Calculated properties

WRu(112̄0) surface in R3̄m, no. 166, 4.1 Å slab by r²SCAN+SOC -> calculated band gap E_g 0.00 eV; vs lab value: bulk WRu (phase not stated): band gap 0 eV (a metal, no gap)
ullmannite-type PdSbS(001) surface, 9.4 Å slab by GGA-PBE -> mean nearest-neighbor separation 2.490 Å, vertical distance between the film's topmost and bottommost nuclei 7.792 Å, minimum atomic pair distance r_min 2.450 Å
FeNi₂ in I4/mmm, no. 139, Ru_Fe, 1 of 9 replaced by GGA-PBE -> density of states within about 0.4 eV of the Fermi energy 1.070 states/eV per atom, DOS spin polarization near E_F -39.14 %, net spin magnetisation per cell 32.66 μ_B, max. atomic spin moment m_s 2.718 μ_B
AgCoAl(110) surface in I4mm, no. 107, 8.2 Å slab by GGA-PBE (remark: doubtful: it includes the strain energy of another functional's geometry) -> specific surface energy 1.58 J/m2
Cu₂O (red copper oxide) in Pn3̄m, no. 224 by MACE-MPA-0 (machine-learned potential) -> longitudinal sound speed in the polycrystalline material 4.589 km s⁻¹, speed of sound (shear waves, polycrystal) 1.196 km s⁻¹, θ_D from the mean sound velocity 172.1 K; vs lab value: longitudinal speed of sound 4.5 km/s (single crystal), Debye temperature 188 K
Y₂AgAuTi₄O₁₂ in Pm, no. 6 by GGA-PBEsol -> speed of sound (shear waves, polycrystal) 2.067 km s⁻¹, θ_D from the mean sound velocity 306.2 K
Ge₃Si₁₁ in Cm, no. 8 by r²SCAN -> unit cell dimension a 27.70 Å, lattice constant b 3.881 Å, c 5.485 Å
Ti₄PdPt₃Sn₂Si₂ in Cmm2, no. 35 by PET-OMAD-S (machine-learned potential) -> Hill shear modulus 61.88 GPa, Hill-averaged Young's modulus 163.4 GPa, ω_max(Γ) of the simulation cell 342.7 cm⁻¹, mixing energy relative to Ti₄PdPt₃Sn₄ and Ti₄PdPt₃Si₄ in the P4̄3m structure 18.73 meV per atom, Poisson's ratio (Voigt–Reuss–Hill average) 0.320, longitudinal sound speed in the polycrystalline material 5.072 km s⁻¹
ordered Ga₀.₂Al₀.₈N in C2/m, no. 12, neutral Nᵢ, supercell of 30 atoms by PBE+D3(BJ) -> calculated largest energy gap near the Fermi level 2.721 eV, calculated HOMO-LUMO gap 0.015 eV
zinc-blende gallium monoarsenide(110) surface in F4̄3m, no. 216, 6.1 Å slab by GGA-PBE -> ionisation energy 5.00 eV; vs lab value: ionisation energy 5.5 eV (zinc blende, single crystal, (110) face, cleaved in UHV)
MoWS₂Te₂ in P3m1, no. 156 by PBE+D3(BJ) -> unit cell dimension a 3.318 Å, c 12.80 Å
Sn₄C₃Ge in R3m, no. 160, neutral Cᵢ, 32-atom supercell, referenced to the pure elements by rev-vdW-DF2 (remark: doubtful: it includes the strain energy of another functional's geometry) -> E_form 1.30 eV
SnGeSi₂O₈ in P1, no. 1 by SevenNet-l3i5 (machine-learned potential) -> cell volume per atom 16.5 Å³ per atom
Ru (elemental ruthenium), slab model of the (0001) surface, ~8 Å thick, outermost Ru replaced by Ir by vdW-DF -> WF 5.00 eV
ScAlN2 in Pna21 by PET-OMat-S (machine-learned potential) -> ΔE_f -1.55 eV/atom
ordered SnS₁.₂₅Se₀.₇₅ in P1, no. 1 by PBE+D3(BJ) -> calculated largest energy gap near the Fermi level 0.645 eV, calculated HOMO-LUMO gap 0.645 eV; vs lab value: SnS1.25Se0.75 (alloy, P-3m1): optical gap 1.71 eV (300 K, piezoreflectance)